Q: What does DFT (PBEsol) give for La6BiSbSe6 [Cm]?
A: The orientationally averaged effective hole mass (harmonic average) is 0.389 m₀.

Task: estimate the AM05 result for Ni2Ag2In5Bi [No. 156] ((0001) in-plane biaxial strain of +1.5%).
Answer: calculated band gap Eg 0.00 eV

Q: What does DFT (PBEsol) give for Pb2TeSe [P4/mmm]?
A: The near-Fermi-level density of states (DOS, window half-width ≈ 0.2 eV) is 0.730 states/eV per atom.

Task: estimate the DFT (PBEsol) result for VTa2TiN4 [No. 156].
Answer: calculated band gap Eg 0.00 eV

Task: estimate the DFT (PBEsol) result for WRh2Co [Cmcm].
Answer: lattice parameter a 5.326 Å, unit-cell edge length b 9.246 Å, unit-cell parameter c 4.232 Å, density 14.30 g/cc and nearest-neighbor distance averaged over all atoms 2.595 Å

Task: estimate the DFT (PBEsol) result for AuAg4Zn4 [No. 139].
Answer: minimum optical phonon frequency ω_min at the Γ point (imaginary modes negative) 48.51 cm-1

Q: What does rVV10 give for C6H11NO5 [No. 1]?
A: The Hill-averaged shear modulus GH is 10.87 GPa, the Hill Young's modulus EH is 28.49 GPa and the Poisson's ratio from the Hill-averaged bulk and shear moduli is 0.311.

Task: estimate the rVV10 result for NiS2 [No. 186].
Answer: V/N 16.8 A^3/atom
In the lab, NiS2 (Pa-3) shows a volume of 15.24 Å³/atom (135 K, diffraction).

Task: estimate the DFT (PBEsol) result for Ru3Cu2Co7 [No. 156] (fixed Ru3Al2Co7 cell).
Answer: nearest-neighbor distance averaged over all atoms 2.457 Å and mean distance d_avg of the 12 nearest atoms from the Cu site 2.552 Å

Task: estimate the HSE06 hybrid DFT result for Fe6BSi2 [No. 189] ((0001) in-plane biaxial strain of -1.5%).
Answer: total magnetic moment per atom 1.62 Bohr magnetons per atom

Task: estimate the HSE06+D3 result for AlPGeS [No. 156].
Answer: K0 32 GPa

Task: estimate the HSEsol result for AlB3N2As2 [No. 25].
Answer: calculated smallest direct gap 0.443 eV

Task: estimate the r2SCAN meta-GGA result for In2GaBSb4 [No. 121].
Answer: K0 54 GPa

Q: What does GAM give for PbCoS2 [No. 129] (nonmagnetic calculation) (remark: doubtful: it includes the strain energy of another functional's geometry)?
A: The relative energy (reference: run with ferromagnetic initial moments) is 20.44 meV per Co atom.

Task: estimate the rSCAN result for SnGe3Se2Te2 [Pm] (+6.75% shear strain between [010] and [001]).
Answer: calculated band gap Eg 0.20 eV

Q: What does MS-PBEl give for Ru3Rh4Co [No. 38]?
A: The near-Fermi-level density of states (DOS, window half-width ≈ 0.2 eV) is 1.203 states/eV per atom, the spin polarisation in the vicinity of the Fermi level is 7.75 % and the highest spin moment of any atom is 1.750 μ_B.

Task: estimate the r2SCAN meta-GGA result for Ba4PtNi [No. 12].
Answer: density 4.957 g/cc, nearest-neighbor distance averaged over all atoms 3.099 Å, lattice parameter a 17.01 Å, unit-cell edge length b 4.529 Å, unit-cell parameter c 7.860 Å and interaxial angle β in the conventional cell 117.3 deg

Task: estimate the r2SCAN meta-GGA result for HfTi2Pt4Sb4 [No. 5].
Answer: configurational energy (I-42m ordering taken as zero) -2.647 meV per atom

Q: What does AM05 give for Cs2AgCuTe2 [No. 187]?
A: The orientationally averaged effective hole mass (harmonic average) is 0.179 m₀, the Hill-averaged shear modulus GH is 16.79 GPa, the Hill Young's modulus EH is 42.48 GPa, the elastic stiffness c11 is 70.07 GPa and the elastic stiffness c12 is 31.36 GPa.

Task: estimate the vdW-DF2 result for MgCdO2 [P4/mmm].
Answer: V/N 12.6 A^3/atom

Q: What does LDA+SOC give for NbV5 [No. 164] (uniaxial [0001] strain of -1%)?
A: The near-Fermi-level density of states (DOS, window half-width ≈ 0.2 eV) is 1.647 states/eV per atom.

Task: estimate the vdW-DF result for cinnabar (HgS) (strained +3% in shear between [1-100] and [11-20]).
Answer: CBM effective mass 0.44 m₀
Measurements on unstrained HgS (zinc blende, F-43m) find an electron mass of 0.05 m_e.

Task: estimate the HSE06 hybrid DFT result for Ba2AsH [No. 129].
Answer: E_form -1.01 eV atom⁻¹

Task: estimate the PET-OMat-S (machine-learned potential) result for PdAu5Zn4 [No. 65] (fixed PdAu5Cu4 cell).
Answer: K0 169 GPa